DFT results

Crystal; Symmetry; System; Theory; Result; experimental value
goethite (iron(III) oxyhydroxide); Pnma, #62; -; derived from harmonic phonons (r2SCAN, with PBEsol+U's Born charges); harmonic ρc_v(298 K) from r2SCAN 3.03 MJ/(m³·K); -
Ta2O5; C2; -; r2SCAN+rVV10; average volume per atom 10.9 Å^3/atom; Ta2O5 (Pmmm): volume 12.73 Å³/atom (diffraction)
KSnVO4; Cmcm, #63; -; r2SCAN+rVV10; average volume per atom 16.6 Å^3/atom; -
La3Zn2Sb3O14; R-3m; -; DFT-r2SCAN; "ρ_calc 6.54 g/cm^3; decomposition energy (negative if stable) -6 meV atom⁻¹; cohesion energy 5.24 eV atom⁻¹"; -
Cs2CaSiTe4; I-42m, #121; -; DD-r2SCANH with spin-orbit coupling; E_g^dir − E_g (DD-r2SCANH) 0.19 eV; -
Mn3Sb2; P4_2/nmc, #137; -; r2SCAN, averaged at 300 K; avg. m_h* 1.05 m₀; -
MnAl2Te4; I-4; -; DFT-HSE06; calculated energy gap 2.54 eV; -
ZrAu2Zn; Fm-3m, #225; -; DFT-PBE; average volume per atom 18.2 Å^3/atom; -
Tl2Sb; Pnma, #62; -; DFT-r2SCAN; average volume per atom 32.0 Å^3/atom; -
plumbous iodide (PbI2); Pnma, #62; -; DFT-HSE06; calculated lowest direct bandgap 3.16 eV; PbI2 (hexagonal, P-3m1): band gap 2.3 eV (300 K, direct)
LiPtSb; F-43m, #216; -; DFT-r2SCAN; ρ(300 K) 12.4 μΩ cm; -
potassium beryllium phosphate (KBePO4); Pna2_1, #33; -; r2SCAN+rVV10; "ρ_calc 2.76 g/cm^3; decomposition energy (negative if stable) -89 meV atom⁻¹; cohesion energy 5.56 eV atom⁻¹"; -
β-Ni3Sb; Fm-3m; compare: mixture; DFT-PBEsol; "V_0 (PBEsol) 12.48 Å^3/atom; PBEsol formation energy -0.131 eV atom⁻¹"; "Ni3Sb (Pmmn): volume 13.02 Å³/atom (diffraction); Ni3Sb (δ, Pmmn): formation enthalpy -75.3 kJ/mol"
TlTaO3; Pm-3m, #221; -; r2SCAN+rVV10; average volume per atom 13.1 Å^3/atom; -
hafnium monoboride (HfB); Cmcm, #63; -; isotropic Eliashberg theory in PBEsol; isotropic Migdal–Eliashberg critical temperature 0.2 K; HfB (cubic, Fm-3m): superconducting temperature 3.1 K (extra diffraction lines present)
TaRuAs; F-43m, #216; -; DFT-HSE06; calculated lowest direct bandgap 1.76 eV; -
Cs2Cu2TiTe4; C222, #21; -; r2SCAN+rVV10; formation energy per atom -0.87 eV atom⁻¹; -
Cu3ZrSe4; P-43m, #215; -; DFT-PBEsol; formation energy per atom -0.51 eV atom⁻¹; -
potassium sulfocyanide (KSCN); Ima2, #46; -; DFT-r2SCAN; calculated energy gap 4.65 eV; -
Ba2CaBr6; P-62m, #189; -; DFT-HSE06; calculated energy gap 4.47 eV; -
LuY2ScCl6; Cm; -; r2SCAN+rVV10; "ρ_calc 4.14 g/cm^3; decomposition energy (negative if stable) 0 meV atom⁻¹; cohesion energy 4.71 eV atom⁻¹"; -
NaN3; R-3m; -; DFT-r2SCAN; "ε_∞ 2.27; minimum optical vibrational frequency 124 1/cm; highest Γ-point phonon frequency including LO–TO splitting 2273 1/cm; inverse effective dielectric constant (1/ε_∞ − 1/ε_0) 0.222"; electronic permittivity 2.2
inverse spinel dimagnesium titanate; Imma, #74; -; Boltzmann equation in r2SCAN; "relative coherence contribution to the lattice thermal conductivity at room temperature (BTE, r2SCAN) 18 %; average lattice thermal conductivity at room temperature (r2SCAN) 5.13 W/mK; κ_ph anisotropy ratio (max/min, 300 K, r2SCAN-BTE) 3.07; minimum principal component of κ_ph(300 K) from the BTE at the r²SCAN level 2.83 W/mK; ⟨Γ/ω⟩ (phonon BTE, r2SCAN, 300 K) 7.1 %"; -
aluminogermanate sodalite Na4Al3Ge3O12Cl; -; -; DFT-r2SCAN; "ρ_calc 2.79 g/cm^3; decomposition energy (negative if stable) -12 meV atom⁻¹; cohesion energy 5.12 eV atom⁻¹"; -
La3Al2Ge2; Immm, #71; -; DFT-r2SCAN; average volume per atom 26.2 Å^3/atom; -
Be2TaN2; P-3m1, #164; -; DFT-r2SCAN; formation energy per atom -0.90 eV atom⁻¹; -
Mn2ZnAs2; P2/m, #10; -; DFT-r2SCAN; "highest hole effective mass in any crystal direction 5.14 m₀; VB1–VB2 splitting at the VBM 0.18 eV; minimum energy separation to the next conduction band for states near the CBM 0.00 eV; smallest energy separation to the next band among states near the valence band maximum 0.02 eV"; -
LaSn; Cmcm, #63; -; phonons alone in r2SCAN, at 300 K; r2SCAN electron mean free path at room temperature 4.7 nm; -
barium titanium trisulfide (BaTiS3); P6_3mc, #186; -; r2SCAN+rVV10; "ρ_calc 4.07 g/cm^3; decomposition energy (negative if stable) 6 meV atom⁻¹; cohesion energy 5.25 eV atom⁻¹"; -
Li4H3F; P3m1, #156; -; DFT-r2SCAN; "highest piezoelectric coupling k² for thickness-longitudinal vibration 33.6 %; highest longitudinal piezoelectric charge constant 61.1 pC/N; piezoelectric coefficient e_33 along the direction of its maximum 1.06 C/m²; maximum effective transverse piezoelectric coefficient e31,f 1.18 C/m²; maximum longitudinal piezoelectric voltage coefficient 417.4 mV m/N; max. harvester FoM e31,f²/ε 15.6 GPa"; -
BaTi2SnO6; R3m; -; r2SCAN+rVV10; magnetization M 0.00 μB per atom; -
scandium oxyiodide (ScOI); P2_1/c, #14; -; DFT-HSE06; calculated energy gap 3.18 eV; -